First-principles data

compound  symmetry  case  experimental value  functional  remark  result
Al  Fm-3m  -  shear modulus = 25 GPa (approximate), Young's modulus = 69 GPa (bulk), C11 = 106.8 GPa (fcc, 298 K), C12 = 63 GPa (cubic, single crystal, 298 K), C44 = 28.5 GPa (fcc), Poisson's ratio = 0.33 (>99.5% pure)  PET-OMAD-S (machine-learned potential)  -  shear modulus (Hill average) 37.25 GPa; Young's modulus (Hill average) 96.99 GPa; elastic constant C11 122.0 GPa; elastic constant C12 61.32 GPa; elastic constant C44 42.71 GPa; Poisson's ratio (Hill average) 0.302
W₂RhAl₅  P4/mmm, tetragonal  -  -  r²SCAN+rVV10  -  density of states within about 0.2 eV of the Fermi level 0.595 states/eV per atom
Ti₃NbCN₃  P4mm, tetragonal  -  -  SevenNet-l3i5 (machine-learned potential)  -  bulk modulus 294 GPa
TaVC₂  P-6m2, hexagonal  -  -  PBEsol  -  lowest optical phonon at the zone centre (negative if imaginary) 143.2 cm⁻¹
A15 V₃Sb  -  -  -  LAK  doubtful  density of states within about 0.2 eV of the Fermi level 0.478 states/eV per atom
Ta₂VN₃  P-6m2, hexagonal  -  -  PET-OMAD-S (machine-learned potential)  -  volume 10.0 Å³/atom
Hf₂CN  P-3m1, trigonal  -  -  PBEsol  -  lattice constant a 3.169 Å; lattice constant c 5.459 Å; density 13.39 g/cm³; mean distance to the nearest neighbour 2.276 Å
MgCaO₂  R-3m, rhombohedral  -  -  SevenNet-0 (machine-learned potential)  -  volume 11.9 Å³/atom
AgCuAl₃  P3m1, trigonal  -  -  r²SCAN  -  volume 16.1 Å³/atom
antifluorite Li2Se  Fm-3m  at 2 GPa  -  HSEsol  -  calculated band gap 3.69 eV
HfZrV2N4  P4/mmm  -  -  LDA  -  magnetic moment 0.00 μB/atom
AlB2-type yttrium diboride  -  -  resistivity = 39 μΩ cm (298 K)  PBEsol  -  resistivity at 300 K 12.9 μΩ cm
WTaCuAl₅  P4/mmm, tetragonal  -  -  r²SCAN  -  volume 14.9 Å³/atom
half-Heusler TiIrSb  F-43m  -  smallest direct gap = 2.4 eV (powder, diffuse reflectance)  GW (G0W0@PBE)  -  calculated smallest direct gap 2.237 eV
BaGaGeH  P3m1  -  -  LDA  -  formation energy -0.59 eV/atom
CSi₇  P-4m2, tetragonal  -  -  PBEsol  -  bulk modulus 108 GPa